Computed values

HSEsol gives Cu₂PdCl₄ [C2] a cell volume per atom of 22.6 Å³ per atom. r²SCAN+rVV10 gives BaSr2TiS5 [I4/mcm] a cell volume per atom of 25.1 Å³ per atom. HSE06+D3 predicts that 2H-tin disulfide [P3̄m1] has a cell volume per atom of 21.8 Å³ per atom. HSEsol predicts that Rb₂PtBr₅ [I4/mmm] has a cell volume per atom of 34.9 Å³ per atom. r²SCAN+rVV10 gives ThSiAs [P4/nmm] a cell volume per atom of 23.3 Å³ per atom. HSE predicts that magnesium antimonate [P3̄1m] has a cell volume per atom of 11.7 Å³ per atom. Experimentally, MgSb2O6 (P42/mnm) has a volume of 10.97 Å³/atom (diffraction). r²SCAN+rVV10 predicts that Au₅S₂Br [Cmme] has a cell volume per atom of 24.3 Å³ per atom. r²SCAN predicts that Na₅AuO₂Te [P4/mmm] has a cell volume per atom of 21.3 Å³ per atom.